{"compound": "orthorhombic Hf2SrBaO6", "space_group": "Amm2, #38", "method": "DFT-PBEsol", "lattice parameter a [angstrom]": 8.262, "lattice parameter b [angstrom]": 5.843, "c [angstrom]": 5.844, "theoretical density [g/cm3]": 7.982, "average nearest-neighbor distance [angstrom]": 2.223}
{"compound": "trigonal Ge2As2Te5", "space_group": "P-3m1, #164", "system": "+2.4% equibiaxial strain in (0001)", "method": "rVV10", "lattice parameter a [angstrom]": 4.326, "c [angstrom]": 16.50, "theoretical density [g/cm3]": 5.794, "average nearest-neighbor distance [angstrom]": 2.990, "minimum first-shell distance around Te [angstrom]": 2.921, "distance from tellurium to the furthest atom in its first coordination sphere [angstrom]": 3.118, "lab value": "unstrained Ge2As2Te5 (trigonal, P-3m1): a = 4.084, c = 17.01 Å, density 6.3 g/cm³ (X-ray density)"}
{"compound": "trigonal TaBi2S3", "space_group": "P-3m1, #164", "system": "at 1 GPa", "method": "DFT (LDA)", "lattice parameter a [angstrom]": 4.253, "c [angstrom]": 8.009, "theoretical density [g/cm3]": 9.202, "average nearest-neighbor distance [angstrom]": 2.753, "mean distance between the tantalum site and the 6 closest atoms [angstrom]": 2.547}
{"compound": "cubic CoEr2S4", "space_group": "Fd-3m, #227", "method": "DFT-PBE", "lattice parameter a [angstrom]": 10.85}
{"compound": "In3BAs4", "space_group": "R3m", "method": "DFT-PBEsol", "lattice parameter a [angstrom]": 4.089, "c [angstrom]": 40.70, "theoretical density [g/cm3]": 5.538, "average nearest-neighbor distance [angstrom]": 2.426}
{"compound": "SnSi2", "space_group": "I-4m2", "system": "-1.6% biaxial strain in the (110) plane", "method": "DFT-r2SCAN", "lattice parameter a [angstrom]": 4.101, "c [angstrom]": 17.23, "theoretical density [g/cm3]": 4.010, "average nearest-neighbor distance [angstrom]": 2.478, "minimum first-shell distance around Sn [angstrom]": 2.552, "distance from tin to the furthest atom in its first coordination sphere [angstrom]": 2.561}
{"compound": "rhombohedral FeLi2Na3F8", "space_group": "R-3m, #166", "method": "PBE+U", "lattice parameter a [angstrom]": 6.211, "c [angstrom]": 16.22}
{"compound": "PdCrO2", "space_group": "C2/m", "system": "+3% biaxial strain in the (001) plane", "method": "DFT-PBE", "lattice parameter a [angstrom]": 5.151, "lattice parameter b [angstrom]": 3.066, "c [angstrom]": 6.238, "theoretical density [g/cm3]": 6.663, "average nearest-neighbor distance [angstrom]": 2.004, "minimum first-shell distance around Pd [angstrom]": 2.022}
{"compound": "orthorhombic Al2CuRu", "space_group": "Cmme, #67", "system": "-1.2% uniaxial deformation along [100]", "method": "DFT-r2SCAN", "lattice parameter a [angstrom]": 5.009, "lattice parameter b [angstrom]": 8.164, "c [angstrom]": 5.123, "theoretical density [g/cm3]": 6.931, "average nearest-neighbor distance [angstrom]": 2.524, "minimum first-shell distance around Cu [angstrom]": 2.504}
{"compound": "Ag", "space_group": "Fm-3m", "method": "DFT-PBEsol", "lattice parameter a [angstrom]": 4.053, "theoretical density [g/cm3]": 10.77, "average nearest-neighbor distance [angstrom]": 2.866, "minimum first-shell distance around Ag [angstrom]": 2.866, "distance from silver to the furthest atom in its first coordination sphere [angstrom]": 2.866, "lab value": "a = 4.09 Å (fcc), density 10.5 g/cm³ (pure)"}
{"compound": "hexagonal CaKCO3F", "space_group": "P-6m2, #187", "method": "DFT-PBEsol", "lattice parameter a [angstrom]": 5.077, "c [angstrom]": 4.443, "theoretical density [g/cm3]": 2.648, "average nearest-neighbor distance [angstrom]": 1.768, "minimum first-shell distance around O [angstrom]": 1.293, "distance from oxygen to the furthest atom in its first coordination sphere [angstrom]": 1.293, "lab value": "a = 5.097, c = 4.455 Å (293 K, diffraction)"}
{"compound": "cubic Fe4N", "space_group": "P-43m, #215", "method": "DFT-PBEsol", "lattice parameter a [angstrom]": 3.739, "theoretical density [g/cm3]": 7.543, "average nearest-neighbor distance [angstrom]": 1.753, "minimum pair distance r_min around Fe sites [angstrom]": 1.753, "lab value": "a = 3.795 Å (cubic); Fe4N (E2_1 cubic, Pm-3m): density 7212 kg/m³, or 7.212 g/cm³"}
{"compound": "orthorhombic CdHgSSe", "space_group": "Pmm2, #25", "method": "DFT-PBEsol", "lattice parameter a [angstrom]": 4.235, "lattice parameter b [angstrom]": 4.241, "c [angstrom]": 5.980, "theoretical density [g/cm3]": 6.556, "average nearest-neighbor distance [angstrom]": 2.567}
{"compound": "monoclinic NiCo2FeB2", "space_group": "Cm, #8", "system": "+1% equibiaxial strain in (010)", "method": "DFT-PBEsol", "lattice parameter a [angstrom]": 6.997, "lattice parameter b [angstrom]": 4.130, "c [angstrom]": 4.987, "theoretical density [g/cm3]": 8.209, "average nearest-neighbor distance [angstrom]": 2.101, "minimum first-shell distance around B [angstrom]": 2.063}
{"compound": "Ba2SnTiO6", "space_group": "P4/mmm", "system": "+1.5% biaxial strain in the (001) plane", "method": "DFT-PBE", "lattice parameter a [angstrom]": 5.890, "c [angstrom]": 4.084, "theoretical density [g/cm3]": 6.296, "average nearest-neighbor distance [angstrom]": 2.208, "minimum first-shell distance around Ti [angstrom]": 2.024, "distance from titanium to the furthest atom in its first coordination sphere [angstrom]": 2.042}
{"compound": "Ge2Sb2O5", "space_group": "P-3m1", "method": "rev-vdW-DF2", "lattice parameter a [angstrom]": 3.464, "c [angstrom]": 12.78, "theoretical density [g/cm3]": 5.863, "average nearest-neighbor distance [angstrom]": 2.298}
{"compound": "trigonal Co2Fe", "space_group": "P-3m1, #164", "method": "DFT-PBE", "lattice parameter a [angstrom]": 2.509, "c [angstrom]": 6.176, "theoretical density [g/cm3]": 8.570, "average nearest-neighbor distance [angstrom]": 2.479}
{"compound": "rhombohedral Zn5STe4", "space_group": "R3m, #160", "system": "-1.2% equibiaxial strain in (0001)", "method": "DFT-PBEsol", "lattice parameter a [angstrom]": 4.151, "c [angstrom]": 51.73, "theoretical density [g/cm3]": 5.611, "average nearest-neighbor distance [angstrom]": 2.519, "minimum first-shell distance around Te [angstrom]": 2.581, "distance from tellurium to the furthest atom in its first coordination sphere [angstrom]": 2.628}
{"compound": "monoclinic Sn2Ge5Si", "space_group": "Pm, #6", "method": "DFT-PBEsol", "lattice parameter a [angstrom]": 7.178, "lattice parameter b [angstrom]": 4.136, "c [angstrom]": 13.58, "theoretical density [g/cm3]": 5.180, "average nearest-neighbor distance [angstrom]": 2.492, "conventional-cell β [degrees]": 90.07}
{"compound": "triclinic Cu3NiIr2Co2", "space_group": "P1, #1", "system": "+1.6% equibiaxial strain in (001)", "method": "DFT-PBE", "lattice parameter a [angstrom]": 4.577, "lattice parameter b [angstrom]": 5.292, "c [angstrom]": 8.503, "theoretical density [g/cm3]": 12.32, "average nearest-neighbor distance [angstrom]": 2.513, "minimum first-shell distance around Co [angstrom]": 2.441}
{"compound": "orthorhombic AlB2P2As", "space_group": "Imm2, #44", "system": "-1% uniaxial deformation along [010]", "method": "DFT-PBEsol", "lattice parameter a [angstrom]": 3.414, "lattice parameter b [angstrom]": 3.403, "c [angstrom]": 15.29, "theoretical density [g/cm3]": 3.467, "average nearest-neighbor distance [angstrom]": 2.076, "minimum first-shell distance around P [angstrom]": 2.019}
{"compound": "orthorhombic Ni3PdGeSi", "space_group": "Pmma, #51", "system": "at 1.5 GPa", "method": "DFT-PBE", "lattice parameter a [angstrom]": 4.994, "lattice parameter b [angstrom]": 3.691, "c [angstrom]": 8.140, "theoretical density [g/cm3]": 8.482, "average nearest-neighbor distance [angstrom]": 2.386, "minimum first-shell distance around Pd [angstrom]": 2.427}
{"compound": "zincblende SiGe", "system": "at 1 GPa", "method": "DFT (LDA)", "lattice parameter a [angstrom]": 5.475, "theoretical density [g/cm3]": 4.075, "average nearest-neighbor distance [angstrom]": 2.371, "minimum first-shell distance around Si [angstrom]": 2.371, "distance from silicon to the furthest atom in its first coordination sphere [angstrom]": 2.371, "relative volume variation [%]": -1.114}
{"compound": "tetragonal AlSiGeTaO8", "space_group": "I-4m2, #119", "system": "-0.5% equibiaxial strain in (001)", "method": "DFT-r2SCAN", "lattice parameter a [angstrom]": 6.225, "c [angstrom]": 6.192, "theoretical density [g/cm3]": 6.044, "average nearest-neighbor distance [angstrom]": 1.724, "minimum first-shell distance around Ge [angstrom]": 1.756, "distance from germanium to the furthest atom in its first coordination sphere [angstrom]": 1.756}
{"compound": "monoclinic Sn2MgGeO4", "space_group": "Cm, #8", "system": "at 0.5 GPa", "method": "rev-vdW-DF2", "lattice parameter a [angstrom]": 4.791, "lattice parameter b [angstrom]": 4.488, "c [angstrom]": 11.39, "theoretical density [g/cm3]": 5.489, "average nearest-neighbor distance [angstrom]": 2.027, "minimum first-shell distance around Sn [angstrom]": 2.112}
{"compound": "orthorhombic PbHgPt10Si2", "space_group": "Pmmm, #47", "system": "-1% equibiaxial strain in (100)", "method": "DFT-PBEsol", "lattice parameter a [angstrom]": 4.007, "lattice parameter b [angstrom]": 7.089, "c [angstrom]": 7.831, "theoretical density [g/cm3]": 18.03, "average nearest-neighbor distance [angstrom]": 2.538, "minimum first-shell distance around Pt [angstrom]": 2.416}
{"compound": "trigonal Ga4SeS3", "space_group": "P3m1, #156", "method": "PBE+D3(BJ)", "lattice parameter a [angstrom]": 3.633, "c [angstrom]": 15.54, "theoretical density [g/cm3]": 4.243, "average nearest-neighbor distance [angstrom]": 2.375}
{"compound": "orthorhombic ScBP2", "space_group": "Amm2, #38", "system": "at 8 GPa", "method": "DFT-PBEsol", "lattice parameter a [angstrom]": 16.73, "lattice parameter b [angstrom]": 5.191, "c [angstrom]": 5.202, "theoretical density [g/cm3]": 3.461, "average nearest-neighbor distance [angstrom]": 2.018, "minimum first-shell distance around B [angstrom]": 1.816}
{"compound": "cubic NbN", "method": "DFT-PBE", "lattice parameter a [angstrom]": 4.424, "theoretical density [g/cm3]": 8.199, "average nearest-neighbor distance [angstrom]": 2.212, "lab value": "a = 4.37 Å (NaCl type), density 8.4 g/cm³ (fcc, 298 K)"}
{"compound": "CdZnTe2", "space_group": "P-4m2", "method": "DFT-PBE", "lattice parameter a [angstrom]": 4.498, "c [angstrom]": 6.420, "theoretical density [g/cm3]": 5.536, "average nearest-neighbor distance [angstrom]": 2.729}
{"compound": "hexagonal Pt5La", "space_group": "P6/mmm, #191", "system": "+1.5% equibiaxial strain in (0001)", "method": "DFT-PBEsol", "lattice parameter a [angstrom]": 5.464, "c [angstrom]": 4.332, "theoretical density [g/cm3]": 16.52, "average nearest-neighbor distance [angstrom]": 2.759, "minimum first-shell distance around Pt [angstrom]": 2.679, "distance from platinum to the furthest atom in its first coordination sphere [angstrom]": 2.732, "lab value": "unstrained Pt5La (P6/mmm): a = 5.39, c = 4.38 Å (quoted from Pearson's handbooks)"}
{"compound": "CdMn2ZnSe4", "space_group": "Pm", "system": "-1.5% biaxial strain in the (100) plane", "method": "DFT-PBE", "lattice parameter a [angstrom]": 7.248, "lattice parameter b [angstrom]": 4.115, "c [angstrom]": 7.135, "theoretical density [g/cm3]": 4.976, "average nearest-neighbor distance [angstrom]": 2.507, "minimum first-shell distance around Se [angstrom]": 2.470}